Computed values

r²SCAN predicts that rhombohedral Ga₂B₂AsSb₃ (R3m, No. 160) (remark: doubtful: the gap is so narrow that the bands may be crossed or inverted) has a calculated minimum vertical band gap of 0.127 eV.

When MnO2 (P42/mnm) is measured, the band gap is 0.26 eV (powder). HSE06 gives orthorhombic MnO₂ (manganese dioxide) (Pnnm, No. 58) (remark: doubtful) a calculated minimum vertical band gap of 1.818 eV.

LDA+SOC predicts that monoclinic SiSSe (C2/m, No. 12) (-3% (001) biaxial strain) has a calculated minimum vertical band gap of 2.450 eV.

In experiments on unstrained WO3 (P21/c), the smallest direct gap is 3.5 eV (direct optical gap, photoelectrochemical). PBEsol predicts that alpha-tungsten trioxide (P4/nmm, No. 129) (applied [001]–[110] shear of +1.5%) has a calculated minimum vertical band gap of 0.573 eV.

In the lab, Cu2MgSiS4 (orthorhombic, Pmn21) shows a band gap of 3.2 eV. r²SCAN gives tetragonal Cu₂MgSiS₄ (I4̄2m, No. 121) a calculated minimum vertical band gap of 2.121 eV.

Experimentally, BaF2 (Fm-3m) has a smallest direct gap of 11.0 eV (far-UV reflectance). PBE0 predicts that cubic barium fluoride has a calculated minimum vertical band gap of 9.777 eV.

optB88-vdW gives trigonal Zn₄STe₃ (P3m1, No. 156) a calculated minimum vertical band gap of 0.302 eV.

r²SCAN gives α-Zr₂N₂S (-1.6% uniaxial deformation along [0001]) a calculated minimum vertical band gap of 1.907 eV.